compound & symmetry & case & measured & functional & remark & result \\
\hline
AgAlPtRh & Pmmm, orthorhombic & - & - & r²SCAN & doubtful & lattice parameter a 3.563 angstrom; cell length b 4.079 angstrom; unit-cell parameter c 4.090 angstrom \\
NbS4Sn & P2/m, monoclinic & uniaxial strain ε = -1.5% along [010] & - & PBE+D3(BJ) & - & lattice parameter a 5.607 angstrom; cell length b 3.445 angstrom; unit-cell parameter c 6.464 angstrom; theoretical density 4.521 g/cm^3; ⟨dNN⟩ 2.491 angstrom; minimum distance from S to its nearest neighbors 2.473 angstrom \\
6H-CSi & - & input structure: variant 1 in space group P63mc & a = 3.08, c = 15.1 Å (α, 298 K), density 3.21 g/cm³ (6H, calculated from cell, X-ray) & GGA-PBE & - & lattice parameter a 3.095 angstrom; unit-cell parameter c 15.19 angstrom; theoretical density 3.172 g/cm^3; ⟨dNN⟩ 1.895 angstrom; shortest distance between silicon and a neighbouring atom 1.894 angstrom \\
O4SiSn & C2, monoclinic & uniaxial strain ε = -2% along [001] & - & GGA-PBE & - & lattice parameter a 5.296 angstrom; cell length b 9.477 angstrom; unit-cell parameter c 8.817 angstrom; theoretical density 3.164 g/cm^3; ⟨dNN⟩ 1.707 angstrom; minimum distance from Si to its nearest neighbors 1.622 angstrom \\
Ge2Sc2Te5 & P-3m1, trigonal & +0.8% (0001) biaxial strain & - & rev-vdW-DF2 & - & lattice parameter a 4.203 angstrom; unit-cell parameter c 16.96 angstrom; theoretical density 5.588 g/cm^3; ⟨dNN⟩ 2.924 angstrom; minimum distance from Sc to its nearest neighbors 2.849 angstrom; longest Sc–neighbour distance in the first coordination sphere 3.074 angstrom \\
LiAg2 & P-62m & -1.2% uniaxial strain along [1-100] & - & GGA-PBE & - & lattice parameter a 7.705 angstrom; unit-cell parameter c 2.881 angstrom; theoretical density 7.427 g/cm^3; ⟨dNN⟩ 2.705 angstrom; minimum distance from Ag to its nearest neighbors 2.669 angstrom; longest Ag–neighbour distance in the first coordination sphere 2.981 angstrom \\
Ba4Ti2MnO10 & I4/mmm & - & - & PBE+U & - & lattice parameter a 4.038 angstrom; unit-cell parameter c 29.29 angstrom \\
wurtzite AsGa & P63mc, hexagonal & uniaxial strain ε = +2.4% along [0001] & unstrained AsGa (P63mc): a = 3.989, c = 6.564 Å (powder); unstrained AsGa (zincblende, F-43m): density 5.316 g/cm³ (300 K) & GGA-PBEsol & - & lattice parameter a 3.975 angstrom; unit-cell parameter c 6.732 angstrom; theoretical density 5.213 g/cm^3; ⟨dNN⟩ 2.454 angstrom; minimum distance from As to its nearest neighbors 2.454 angstrom; longest As–neighbour distance in the first coordination sphere 2.497 angstrom \\
BrMn2P & P3m1, trigonal & - & - & rVV10 & - & lattice parameter a 3.929 angstrom; unit-cell parameter c 6.691 angstrom; theoretical density 4.098 g/cm^3; ⟨dNN⟩ 2.381 angstrom \\
CoLiO4P & I-4, tetragonal & - & - & GGA-PBEsol & - & lattice parameter a 4.750 angstrom; unit-cell parameter c 7.321 angstrom; theoretical density 3.233 g/cm^3; ⟨dNN⟩ 1.672 angstrom \\
S4Se3Zn7 & R3m, rhombohedral & - & - & GGA-PBEsol & - & lattice parameter a 3.870 angstrom; unit-cell parameter c 66.60 angstrom; theoretical density 4.745 g/cm^3; ⟨dNN⟩ 2.350 angstrom; minimum distance from Se to its nearest neighbors 2.405 angstrom; longest Se–neighbour distance in the first coordination sphere 2.445 angstrom \\
Al2GaInN4 & Cm, monoclinic & - & - & GGA-PBE & - & lattice parameter a 12.01 angstrom; cell length b 3.248 angstrom; unit-cell parameter c 11.31 angstrom; theoretical density 5.022 g/cm^3; ⟨dNN⟩ 1.939 angstrom; cell angle beta (conventional cell) 118.0 ° \\
Hf4CN2 & Cmme & - & - & GGA-PBEsol & - & lattice parameter a 6.389 angstrom; cell length b 9.093 angstrom; unit-cell parameter c 6.388 angstrom; theoretical density 13.49 g/cm^3; ⟨dNN⟩ 2.220 angstrom; minimum distance from C to its nearest neighbors 2.256 angstrom \\
Ag4CuAl5 & P-6m2 & -1.5% uniaxial strain along [0001] & - & GGA-PBEsol & - & lattice parameter a 2.915 angstrom; unit-cell parameter c 21.20 angstrom; theoretical density 6.707 g/cm^3; ⟨dNN⟩ 2.685 angstrom; minimum distance from Cu to its nearest neighbors 2.535 angstrom; longest Cu–neighbour distance in the first coordination sphere 2.535 angstrom \\
Al6AuCuHf4 & C2/m, monoclinic & -0.5% (001) biaxial strain & - & GGA-PBEsol & - & lattice parameter a 8.842 angstrom; cell length b 5.227 angstrom; unit-cell parameter c 9.109 angstrom; theoretical density 9.533 g/cm^3; ⟨dNN⟩ 2.691 angstrom; minimum distance from Al to its nearest neighbors 2.512 angstrom \\
MnOsTi2 & Fm-3m, cubic & pressurized to 4.5 GPa & - & GGA-PBE & - & lattice parameter a 6.049 angstrom; theoretical density 10.23 g/cm^3; ⟨dNN⟩ 2.619 angstrom; minimum distance from Mn to its nearest neighbors 2.619 angstrom; longest Mn–neighbour distance in the first coordination sphere 2.619 angstrom; (V − V0)/V0 -2.062 % \\
FeNiPdPt & Pmmm, orthorhombic & +1.5% (010) biaxial strain & - & GGA-PBEsol & - & lattice parameter a 3.674 angstrom; cell length b 3.721 angstrom; unit-cell parameter c 3.864 angstrom; theoretical density 13.08 g/cm^3; ⟨dNN⟩ 2.615 angstrom; minimum distance from Fe to its nearest neighbors 2.615 angstrom \\
HfO8Zr3 & P-4m2, tetragonal & uniaxial strain ε = -1% along [110] & - & GGA-PBEsol & - & lattice parameter a 3.565 angstrom; unit-cell parameter c 10.35 angstrom; theoretical density 7.327 g/cm^3; ⟨dNN⟩ 2.068 angstrom; minimum distance from Zr to its nearest neighbors 2.071 angstrom; longest Zr–neighbour distance in the first coordination sphere 2.071 angstrom \\
Li16N8Nb2O & R-3, rhombohedral & +1.5% (11-20) biaxial strain & unstrained Li16N8Nb2O (R-3): a = 5.984 Å (single crystal, single-crystal diffraction) & GGA-PBE & - & lattice parameter a 6.031 angstrom; unit-cell parameter c 25.84 angstrom; theoretical density 2.632 g/cm^3; ⟨dNN⟩ 2.017 angstrom; minimum distance from O to its nearest neighbors 1.985 angstrom; longest O–neighbour distance in the first coordination sphere 2.073 angstrom \\
CoGe4Ni2Pd & Pm, monoclinic & -2.4% (001) biaxial strain & - & GGA-PBEsol & - & lattice parameter a 5.287 angstrom; cell length b 3.329 angstrom; unit-cell parameter c 6.091 angstrom; theoretical density 8.879 g/cm^3; ⟨dNN⟩ 2.336 angstrom; minimum distance from Ge to its nearest neighbors 2.267 angstrom \\
MoW2N3 & I4/mmm & at 6 GPa & - & r²SCAN & - & lattice parameter a 2.884 angstrom; unit-cell parameter c 14.59 angstrom; theoretical density 13.84 g/cm^3; ⟨dNN⟩ 2.113 angstrom; minimum distance from W to its nearest neighbors 2.149 angstrom; longest W–neighbour distance in the first coordination sphere 2.221 angstrom \\
CoSnTi & P63/mmc, hexagonal & - & - & GGA-PBE & - & lattice parameter a 4.435 angstrom; unit-cell parameter c 5.533 angstrom; theoretical density 7.946 g/cm^3; ⟨dNN⟩ 2.629 angstrom; minimum distance from Co to its nearest neighbors 2.561 angstrom; longest Co–neighbour distance in the first coordination sphere 2.910 angstrom \\
CuZr & Cm, monoclinic & -1% (100) biaxial strain & unstrained CuZr (amorphous): density 7.3 g/cm³ (metallic glass) & GGA-PBE & - & lattice parameter a 6.589 angstrom; cell length b 8.200 angstrom; unit-cell parameter c 5.356 angstrom; theoretical density 7.322 g/cm^3; ⟨dNN⟩ 2.640 angstrom; minimum distance from Zr to its nearest neighbors 2.701 angstrom \\
MgZn2O3 & P-3m1 & at 3 GPa & - & GGA-PBE & - & lattice parameter a 3.031 angstrom; unit-cell parameter c 7.402 angstrom; theoretical density 5.724 g/cm^3; ⟨dNN⟩ 2.132 angstrom; minimum distance from Mg to its nearest neighbors 2.112 angstrom; longest Mg–neighbour distance in the first coordination sphere 2.112 angstrom \\